Computed values

Calculations on CuSbTeS (Pnma) with DFT-HSE06 yield a computed E<sub>gap</sub> of 0.94 eV.
With an independent-particle absorption spectrum (r2SCAN+rVV10, shifted to HSE06's gap), we obtain for LiVS2 (P63/mmc) a photovoltaic efficiency limit for an absorber thickness of 30 nm of 21.4 %, a computed optical absorption edge minus bandgap of 0.05 eV, a birefringence value (Δn) at λ = 589 nm of 1.277 and a refractive index at 589 nm of 3.52.
Calculations on PbSn3Ge2Te6 (P3m1) with DFT-HSE06 yield a computed direct band gap of 0.71 eV.
With r2SCAN+rVV10, we obtain for the (01-18) face of boron monosulfide (BS) (R3m, rhombohedral) (remark: may be polar) a surface formation energy of 1.01 J m⁻².
Calculations on RbZn<sub>2</sub>Sb<sub>2</sub> (I4/mmm, tetragonal) with DFT-PBEsol yield an electrical resistivity of a square nanowire 8 nm wide at 300 K (with SOC) of 32.9 μΩ-cm.
Calculations on HfRu2Ir2Ga3 (P-4m2) with r2SCAN+rVV10, with independent particles yield a thin-film extinction coefficient (k) at λ = 193 nm of 2.30, a n (film, λ = 193 nm) of 2.35 and a layer thickness d (OD = 3, λ = 193 nm) of 45 nm.
With DFT-HSE06, we obtain for NiAs-type magnesium sulfide a computed E<sub>gap</sub> of 4.47 eV.
Calculations on the (3 0 1) face of Pd<sub>5</sub>Cu<sub>2</sub>In<sub>2</sub> (P4/mmm, tetragonal) with DFT-r2SCAN yield a workfunction of 4.70 eV.
With DFT-r2SCAN, we obtain for the (2 0 1) face of Y<sub>2</sub>InSi<sub>2</sub> (P4/mbm, tetragonal) a surface formation energy of 1.01 J m⁻².
Calculations on Ga<sub>2</sub>SnSe<sub>3</sub> (P3m1, trigonal) with r2SCAN+rVV10 with independent particles and HSE06's gap yield a spread in the absorption edge across light polarizations of 1.10 eV, an ion-clamped dielectric constant within the independent-particle approximation (IPA) of 7.70, a photovoltaic efficiency limit for an absorber thickness of 500 nm of 19.9 % and an optical absorption coefficient α at 589 nm of 1.31 per μm.
With DFT-r2SCAN, we obtain for AgIn2AsS2 (P-4m2) a bulk modulus B<sub>0</sub> of 58 GPa.
Calculations on NaSn<sub>2</sub>As<sub>2</sub> (R-3m, rhombohedral) with r2SCAN+rVV10 yield a computed E<sub>gap</sub> of 0.00 eV. Experiment gives it a band gap of 0 eV (metallic, no gap).
With DFT-r2SCAN, we obtain for Co3AlO6 (I41/amd) a shear modulus G of 98 GPa and a Young's modulus of 253 GPa.
With r2SCAN+U, we obtain for Ni<sub>5</sub>Ti<sub>3</sub>O<sub>12</sub> (R3, rhombohedral) a mass density of 5.29 g cm⁻³ and a decomposition energy ΔE<sub>d</sub> (compound minus competing phases) of 32 meV per atom.
With DFT-PBEsol, we obtain for Cs<sub>2</sub>K<sub>3</sub>O (Immm, orthorhombic) a mass density of 1.89 g cm⁻³, a decomposition energy ΔE<sub>d</sub> (compound minus competing phases) of 75 meV per atom and a density of states at the Fermi energy of 0.52 per eV per atom.
Calculations on BiV<sub>3</sub>O<sub>9</sub> (C2/m, monoclinic) with r2SCAN+rVV10 yield a net magnetization of 0.00 Bohr magnetons per atom.
Calculations on AlTiN<sub>2</sub> (P4/nmm, tetragonal) with r2SCAN+rVV10 yield a maximum zone-center phonon frequency without the nonanalytic correction of 737 cm⁻¹.
Calculations on the (2 0 1) face of Zr<sub>6</sub>InSb (Pm-3, cubic) with DFT-r2SCAN yield a surface formation energy of 1.53 J m⁻².
Calculations on SrGaP (Pnma) with DFT-r2SCAN yield a shear modulus G of 21 GPa and a Young's modulus of 53 GPa.
With r2SCAN, quasi-harmonic to first order, we obtain for Ca4Ta2O9 (P-3c1) a mean linear thermal expansion coefficient at 300 K from r2SCAN of 8.0 ppm/°C, an average linear thermal expansion coefficient from 300 to 1000 K calculated with r2SCAN of 9.4 ppm/°C, a thermodynamic Gruneisen parameter γ<sub>th</sub> at T = 300 K from the r2SCAN meta-GGA of 1.24 and a constant-volume thermal pressure coefficient at 300 K from the r2SCAN functional of 2.97 MPa/K.
Calculations on CrAlB (Cmcm, orthorhombic) (spin-orbit: if heavy) with anisotropic Eliashberg theory in r2SCAN yield an anisotropic Eliashberg Tc with the r2SCAN functional (incl. SOC correction, if any) of 0.0 K.
Calculations on the (0001) face of Mg<sub>2</sub>BeN<sub>2</sub> (R-3m, rhombohedral) with DFT-r2SCAN yield a surface formation energy of 1.06 J m⁻².
With r2SCAN+DMFT at 600 K with U = 5.6 eV and a fixed double counting, paramagnetic, from the conductivity under 0.5 eV, we obtain for SrLa<sub>3</sub>Mn<sub>4</sub>Sn<sub>4</sub> (P4/nmm, tetragonal) (u: 5.6, double counting: fixed, bands: r2scan, kelvin: 600, wavelength: 5000) a plasma energy from the DMFT conductivity integrated up to 0.5 eV of 2.40 eV.
Calculations on Y<sub>2</sub>MgHfO<sub>6</sub> (P2<sub>1</sub>/c, monoclinic) with DFT-HSE06 yield a computed direct band gap of 6.70 eV and a computed band gap with SOC of 6.40 eV.
With DFT-r2SCAN, we obtain for AgScO<sub>2</sub> (P6<sub>3</sub>/mmc, hexagonal) a mass density of 5.57 g cm⁻³, a decomposition energy ΔE<sub>d</sub> (compound minus competing phases) of -31 meV per atom and a cohesive energy (E<sub>coh</sub>) of 5.63 eV atom⁻¹.
Calculations on TiTa3B8 (P6/mmm) with DFT-r2SCAN yield a mass density of 10.45 g cm⁻³, a decomposition energy ΔE<sub>d</sub> (compound minus competing phases) of 30 meV per atom, a cohesive energy (E<sub>coh</sub>) of 7.32 eV atom⁻¹ and a density of states at the Fermi energy of 0.24 per eV per atom.
With r2SCAN+rVV10, we obtain for the (0 1 0) face of CsNdCuTe<sub>3</sub> (Cmcm, orthorhombic) a surface formation energy of 0.30 J m⁻².
Calculations on ordered Rb<sub>0.75</sub>Li<sub>0.25</sub>Br (Pmmn, orthorhombic) with DFT-HSE06 yield a computed E<sub>gap</sub> of 5.13 eV.
Calculations on H-phase Ti<sub>2</sub>AlN with DFT-r2SCAN yield a formation energy of -1.29 eV atom⁻¹.
Calculations on LiCu<sub>2</sub>Mn<sub>6</sub>Te<sub>9</sub> (Cm, monoclinic) with DFT-PBEsol yield a formation energy of 0.01 eV atom⁻¹.
With DFT-r2SCAN, we obtain for Ta<sub>2</sub>Ni<sub>2</sub>InGa (P-4m2, tetragonal) a computed E<sub>gap</sub> of 0.37 eV.
Calculations on the (1 0 3) face of ScRh<sub>2</sub>In (I4/mmm, tetragonal) with DFT-r2SCAN yield a workfunction of 3.78 eV.